First-principles data

Calculations on Na2Te (Fm-3m) with r2SCAN+rVV10 yield a magnetization M of 0.00 μB/atom.

With diffusion Monte Carlo on cohesion (with LDA's fixed nodes), we obtain for LaBr$_{2}$F (P6$_{3}$/mmc) a DMC cohesive energy of 5.17 eV atom⁻¹.

Calculations on SrPbLu2O6 (R3) with r2SCAN yield a ΔH$_{f}$ of -2.85 eV atom⁻¹.

Calculations on K4SrU3O12 (Im-3m) with HSE06 yield a calculated energy band gap of 4.00 eV.

Calculations on CuZrSi$_{2}$ (P4/nmm) (compare: mixture) with PBEsol yield a PBEsol equilibrium volume of 15.12 Å³/atom and an energy of formation ΔE$_{f}$ (GGA-PBEsol) of -0.616 eV atom⁻¹.

Calculations on SrP2O4F4 (C2/c) with r2SCAN+rVV10 yield a V/N of 14.6 Å³/atom.

Calculations on lead magnesium tungstate (Pb$_{2}$MgWO$_{6}$) (Fm$\bar{3}$m) with r2SCAN yield an ion-clamped dielectric constant (r²SCAN) of 5.95.

With PBE, we obtain for Cs$_{2}$TeOF$_{4}$ (Cmcm) a V/N of 24.1 Å³/atom. Experiment gives it a volume of 21.96 Å³/atom (diffraction).